At the r²SCAN level, Na3TiF6 (P21/c) (remark: the magnetic order is undecided) shows a largest atomic moment of 0.71 μB, a magnetisation of 0.09 T and a lead of parallel spins over the best other order of 0.0 meV per magnetic atom. Experiment gives CoSr2O3Cl (P4/nmm) an ordered moment of 2.82 μB (for Co, 3 K, neutron powder diffraction). According to r²SCAN, CoSr₂O₃Cl (P4/nmm, no. 129) has a largest atomic moment of 2.68 μB and a magnetisation of 0.00 T. Measurements on LaMnO3 (orthorhombic, Pnma) find an ordered moment of 3.7 μB (for Mn, 4.2 K). According to r2SCAN+U, LaMnO₃ (lanthanum manganese oxide) (P2₁/c, no. 14) has a largest atomic moment of 3.47 μB, a magnetisation of 0.77 T and a lead of parallel spins over the best other order of 81 meV per magnetic atom. At the PBE level, barium nickel iridium oxide (Ba₂NiIrO₆) (Fm3̄m, no. 225) shows a largest atomic moment of 1.66 μB, a magnetisation of 0.44 T and a lead of parallel spins over the best other order of 22 meV per magnetic atom. At the r2SCAN+U+rVV10 level, MnHfBr6 (P-31c) shows a largest atomic moment of 4.55 μB, a magnetisation of 0.00 T and a lead of parallel spins over the best other order of -1 meV per magnetic atom. At the r²SCAN level, CoHgGeS₄ (I4̄2m, no. 121) shows a largest atomic moment of 2.27 μB, a magnetisation of 0.00 T and a lead of parallel spins over the best other order of -108.6 meV per magnetic atom. According to r²SCAN, beryllium manganese oxide (Be₂MnO₃) (Cc, no. 9) has a largest atomic moment of 3.87 μB and a lead of parallel spins over the best other order of -163 meV per magnetic atom. According to r²SCAN, lithium uranium oxide (LiU₃O₈) (Amm2, no. 38) has a largest atomic moment of 0.89 μB, a magnetisation of 0.00 T and a lead of parallel spins over the best other order of -8 meV per magnetic atom.